DFT results

[vdW-DF3-opt2] Au4AgZr (F-43m): atomic volume = 18.7 Å³/atom
[r2SCAN+D3(BJ)+SOC] Cu2ScAlSe4 (I-42m), +1.5% biaxial strain in the (001) plane: atomic volume = 22.6 Å³/atom
[DFT (PBEsol)] Sn2Nb2O7 (C2/m): atomic volume = 13.9 Å³/atom
[HSE06 hybrid DFT] Ga3InP2As2 (P3m1), at 2 GPa: atomic volume = 22.4 Å³/atom
[DFT-LDA] Ba3Na3AsSb2 (P-62m): atomic volume = 31.8 Å³/atom
[DFT (PBEsol)] CuLuSrS3 (Cmcm): atomic volume = 20.3 Å³/atom; vs observed: volume 21.15 Å³/atom (298 K, diffraction)
[r2SCAN+rVV10] AuKC2 (P4_2/mmc): atomic volume = 23.6 Å³/atom
[TPSS] CuCo2Hf (P4/mmm): atomic volume = 12.7 Å³/atom
[HSE06 hybrid DFT] Bi3GaHf2 (P-4m2), at 3 GPa: atomic volume = 23.2 Å³/atom
[PET-OMat-S (machine-learned potential)] La4Pd3PtBi4 (P-43m): atomic volume = 28.2 Å³/atom
[PET-OMat-S+D3(BJ) (machine-learned potential)] PbGa2Br6 (R3): atomic volume = 33.3 Å³/atom
[optPBE-vdW] ordered GaSb0.25As0.75 (Cm): atomic volume = 25.6 Å³/atom
[r2SCAN meta-GGA] Rh4ZrHfMg2 (P4/mmm): atomic volume = 16.0 Å³/atom
[r2SCAN meta-GGA] In2Cu (Fm-3m): atomic volume = 20.8 Å³/atom
[r2SCAN meta-GGA] Y2GeC (R-3m): atomic volume = 20.8 Å³/atom
[Stillinger-Weber (force field)] ordered Hg0.125Zn0.875S (P3m1): atomic volume = 20.4 Å³/atom